LAK run on NiFe [No. 59] finished: density of states within about 0.4 eV of the Fermi level = 0.660 states/eV per atom, spin polarisation near the Fermi level = -63.89 %, largest spin moment on one atom = 2.912 μB [experiment: NiFe (alloy, Fm-3m): ordered moment = 2.6 μB (for Fe, neutron diffuse scattering)]
DFT-PBE run on Ti2NbCN2 [No. 38], +1% biaxial strain in the (100) plane finished: density of states within about 0.4 eV of the Fermi level = 0.393 states/eV per atom
DFT-PBEsol run on Nb3WO8 [Immm], -1.5% uniaxial strain along [010] finished: density of states within about 0.4 eV of the Fermi level = 0.467 states/eV per atom, energy relative to the unstrained cell = 4.447 meV/atom, uniaxial stress, positive in tension = -7.817 GPa
DFT (LDA) run on Sc2Ge3Te6 [R3m], -1% biaxial strain in the (0001) plane finished: density of states within about 0.4 eV of the Fermi level = 0.232 states/eV per atom, energy relative to the unstrained cell = 1.483 meV/atom, mean in-plane stress, positive in tension = -0.934 GPa
vdW-DF-cx run on In4Al2N3P3 [Cm], +6.75% shear strain between [010] and [100] finished: density of states within about 0.4 eV of the Fermi level = 0.108 states/eV per atom
DFT-PBEsol run on Ti3TaNb2C6 [No. 10], +3% shear strain between [100] and [001] finished: density of states within about 0.4 eV of the Fermi level = 0.299 states/eV per atom, energy relative to the unstrained cell = 6.661 meV/atom, shear stress = 6.828 GPa
DFT (LDA) run on SrSbNO2 [I4/mcm] (remark: doubtful) finished: density of states within about 0.4 eV of the Fermi level = 0.149 states/eV per atom
DFT (LDA) run on ZrSeS [P-3m1] finished: density of states within about 0.4 eV of the Fermi level = 0.449 states/eV per atom
PBE+D3(BJ) run on Mg5Ge3H [I4/mcm] finished: density of states within about 0.4 eV of the Fermi level = 0.233 states/eV per atom
DFT-PBEsol run on ZrTa6C7 [No. 166], +1.5% biaxial strain in the (0001) plane finished: density of states within about 0.4 eV of the Fermi level = 0.300 states/eV per atom, energy relative to the unstrained cell = 9.634 meV/atom, mean in-plane stress, positive in tension = 9.034 GPa
rev-vdW-DF2 run on B2NAs [No. 156], at 2 GPa finished: density of states within about 0.4 eV of the Fermi level = 0.162 states/eV per atom
DFT-PBEsol run on Ba2PbNb3O9 [No. 123], at 5 GPa (remark: doubtful) finished: density of states within about 0.4 eV of the Fermi level = 0.252 states/eV per atom